First-principles data

1. ζ-Ta4C3 in R-3m: DFT (PBEsol) V/N 12.1 A^3/atom
2. B19 MgCd: DFT (r2SCAN) V/N 20.8 A^3/atom [measured: volume = 21.31 Å³/atom (diffraction)]
3. SiPN3 in Pna21: DFT (r2SCAN) V/N 11.2 A^3/atom
4. HfGe in Pnma: DFT (r2SCAN) V/N 18.1 A^3/atom
5. TlHoTe2 in R-3m: r²SCAN+rVV10 V/N 33.9 A^3/atom
6. MgIn2GeP4 in Pmn21: DFT (r2SCAN) V/N 23.9 A^3/atom
7. Zr2Nb2Zn in R-3m: DFT (r2SCAN) V/N 19.4 A^3/atom
8. LaDyZn2Ga2 in P3m1: DFT (PBEsol) V/N 20.8 A^3/atom